DFT results

crystal & space group & system & experimental value & method & remark & result \\
\hline
IrGa & R-3m & - & - & WC & - & average DOS within approximately ±0.2 eV of the Fermi level 0.616 states/eV per atom; average electron speed at the Fermi level 6.252 10⁵ m/s \\
Fe3TlCd2 & P4/mmm & - & - & SevenNet-l3i5 (machine-learned potential) & - & bulk modulus 131 GPa \\
Mg$_2$AsN$_3$ & Cmc2$_1$ & [100]–[001] shear strain: +2.25% & - & PET-OMat-S (machine-learned potential) & - & E(ε) − E(0) 1.536 meV per atom; τ$_{shear}$ 1.748 GPa \\
SrPdPb$_3$ & I4mm & constrained to the SrPdSn$_3$ lattice & - & AM05 & doubtful & average DOS within approximately ±0.2 eV of the Fermi level 0.318 states/eV per atom \\
Ti$_2$Sn & P6$_3$/mmc & uniaxial ε_[11-20] = +3%, ε$_⊥$ = 0 & - & DFT-r2SCAN & - & mean NN distance 2.776 Å; distance from tin to the closest atom in its first coordination shell 2.758 Å; d$_{max}$ from Sn to its first coordination shell 3.128 Å \\
Mn2ZnGa & I4/mmm & - & - & PBEsol+DMFT & - & maximum long-time d-shell magnetic moment in the paramagnetic phase 2.221 μ_B; maximum instantaneous local moment of a d shell 2.795 μ_B \\
C$_8$O$_4$Se$_2$ & Pnnm & at 0.5 gigapascals & C8O4Se2 (Pnnm) at ambient pressure: volume 15.39 Å³/atom (diffraction) & r2SCAN+D3(BJ) & - & volume per atom 14.3 Å³ per atom \\
K$_3$Rb$_3$H$_4$F$_2$ & C2 & - & - & r2SCAN+D3(BJ)-ATM+SOC & - & volume per atom 22.6 Å³ per atom \\
Zr2B3 & Cmcm & +2% uniaxial strain along [001] & - & HISS & - & volume per atom 11.6 Å³ per atom \\
ScLuO3 & R-3c & - & - & SevenNet-l3i5+D3(BJ) (machine-learned potential) & - & lowest zone-center optical phonon frequency (negative if imaginary) -253.1 1/cm \\
V$_2$OH$_2$F$_2$ & C2/c & [010]–[001] shear strain: +3.6% & - & DFT-HSE06 & - & maximum site-projected spin moment 1.568 μ_B; E(ε) − E(0) 3.171 meV per atom; τ$_{shear}$ 2.562 GPa \\
CaPb$_2$ & R-3m & - & - & DFT-r2SCAN & - & bulk modulus 33 GPa \\